DFT results

| Crystal | Space group | Case | Method | Remark | Result | experiment |
|---|---|---|---|---|---|---|
| GeN4Si2 | Pm, #6 | antimony on the germanium site (site 2 of 2), 1 in 4 | PBEsol+D3(BJ) | doubtful: it includes the strain energy of another functional's geometry | substitution energy 4.38 eV | - |
| Sb4S3Se3 | P2/m | sheet, 2 layers | HSE06@PBE | - | calculated band gap E_g 0.61 eV | Sb4S3Se3 (alloy, Pnma): band gap = 1.33 eV (nanostructure, optical absorption) |
| rocksalt CdTe | - | (110) slab, 6.4 Å film | LDA | - | calculated band gap E_g 0.00 eV | bulk CdTe (F-43m): band gap = 1.44 eV |
| Pb2SSe | R-3m, #166 | (11-20) slab, 6.5 Å film | r²SCAN | - | surface formation energy 0.61 J/m² | - |
| PbS2Se2Sn3 | P4/mmm, #123 | - | HSE06 | doubtful: it includes the strain energy of another functional's geometry | formation energy referenced to the Pm-3m phases of Sn3PbSe4 and Sn3PbS4 16.17 meV atom⁻¹ | - |
| BiSb3Se2Te4 | Cm, #8 | tin on the antimony site (site 3 of 3), 1 in 9 | PBE+D3(BJ) | - | lattice constant a 7.295 Å; length of lattice vector b 4.204 Å; unit cell dimension c 19.72 Å; average bond length at the dopant site (6 nearest neighbors) 3.072 Å; change in average atomic volume -0.302 % | - |
| Bi8TeSe5 | P2/m | - | PBE+D3 | - | calculated band gap E_g 0.00 eV | - |
| CdSb | Pbca | (010) surface, 4.1 Å film | PBE+D3(BJ) | doubtful: it includes the strain energy of another functional's geometry | surface formation energy 0.53 J/m² | - |
| antifluorite K2PtCl6 | Fm-3m | - | PBE | - | volume per atom 27.9 Å³/atom | volume = 25.77 Å³/atom (295 K, diffraction) |
| Ga3InP4 | Cm, #8 | - | PBE | - | lattice constant a 14.74 Å; length of lattice vector b 3.958 Å; unit cell dimension c 6.869 Å; theoretical density 4.189 g/cm^3; average nearest-neighbour interatomic distance 2.406 Å; conventional-cell β 117.6 ° | - |
| GaInSe2 | Cm, #8 | nanosheet, 2 layers | LDA | - | calculated minimum direct energy gap 1.158 eV | - |
| Ga2AlAs3 | Imm2 | - | PBEsol | - | volume per atom 23.0 Å³/atom | - |
| BN | P-6m2, #187 | nanosheet, 5 layers | rev-vdW-DF2 | - | hole effective mass m_h* harmonically averaged over directions 2.117 m0 | - |
| MoSSe | P63mc, #186 | nanosheet, 3 layers | r²SCAN | doubtful | ionization potential 6.04 eV | - |
| SnGePCl | Pmn21 | sheet, 1 layer | PBE+D2 | - | ionization potential 5.57 eV | - |
| Bi2Te3 | R-3m | sheet, 1 layer | PBE+D3(BJ) | - | ionization potential 5.37 eV | Bi2Te3 (R-3m): ionisation energy = 5.3 eV (photoemission threshold) |
| As3In5P2 | R3m, #160 | (11-20) slab, 4.3 Å film | PBE | - | electron affinity (EA) 3.57 eV | - |
| AgBP2S6 | C2 | - | SevenNet-0 (machine-learned potential) | doubtful: it includes the strain energy of another functional's geometry | ΔE_f -0.16 eV per atom | - |
| cubic O3W | - | neutral tungsten-site vacancy, 32-atom cell | PBEsol | doubtful | largest local spin magnetic moment μ_spin 0.513 μ_B | - |
| CoCu2Ni | I-4m2, #119 | (100) slab, 5.3 Å film | PBEsol | - | density of states N(E) averaged over approximately E_F ± 0.2 eV 1.286 states/eV per atom; spin polarization near E_F -73.32 %; largest local spin magnetic moment μ_spin 1.828 μ_B | - |
| K2NiF4-type Rb2MgF4 | I4/mmm | Au substituting for Mg, 1 in 5 | RPBE | - | net spin magnetisation per cell 1 μ_B; largest local spin magnetic moment μ_spin 0.620 μ_B | - |
| I2N2Pd3Y | Cc, #9 | - | PBE | - | density of states N(E) averaged over approximately E_F ± 0.4 eV 0.400 states/eV per atom | - |
| Sb | - | film, in (11-20) orientation,, about 11 Å thick, with As for the outermost Sb | HSEsol | doubtful: the step to a band edge, which was taken from another method's bands, may not hold here | electron affinity (EA) 4.86 eV | - |
| Al18Ta4TiW | Cmmm, #65 | neutral tantalum-site vacancy (site 2 of 2), 48-atom cell, from the pure elements | MACE-MPA-0 (machine-learned potential) | - | ΔE_f 1.85 eV | - |
| Ag2BiO3 | Pc, #7 | neutral native oxygen interstitial, 24-atom cell, from the pure elements | PBEsol | - | ΔE_f 0.80 eV | - |
| B20 MnSi | P213 | - | PBE | - | ΔE_f -0.47 eV per atom | formation enthalpy = -14.48 kcal/mol (298 K) |
| BCo | Pnma, #62 | (100) slab, 5.1 Å film | PBEsol | doubtful | density of states N(E) averaged over approximately E_F ± 0.2 eV 0.744 states/eV per atom | - |
| B20 CoSi | P213, #198 | neutral silicon-site vacancy, 32-atom cell | RPBE | doubtful: the moment doesn't fit the electron count, so bands are partly filled on this k-mesh | net spin magnetisation per cell 3.747 μ_B; largest local spin magnetic moment μ_spin 0.339 μ_B | - |
| Ge3O8Pb | Immm, #71 | - | r²SCAN | - | calculated largest gap near E_F 0.982 eV; calculated E_LUMO − E_HOMO 0.982 eV | - |
| SSb2Te2 | P1, #1 | neutral antimony on the sulfur site (site 1 of 3), 30-atom cell, from the pure elements | PBE+D3 | doubtful | ΔE_f 0.48 eV | - |
| C2GeSi | P4/mmm, #123 | (110) slab, 6.4 Å film | PBE | - | vacuum work function 4.45 eV | - |
| CdS2Zn | P3m1, #156 | (11-20) slab, 7.9 Å film | PBEsol | - | calculated band gap E_g 2.16 eV | - |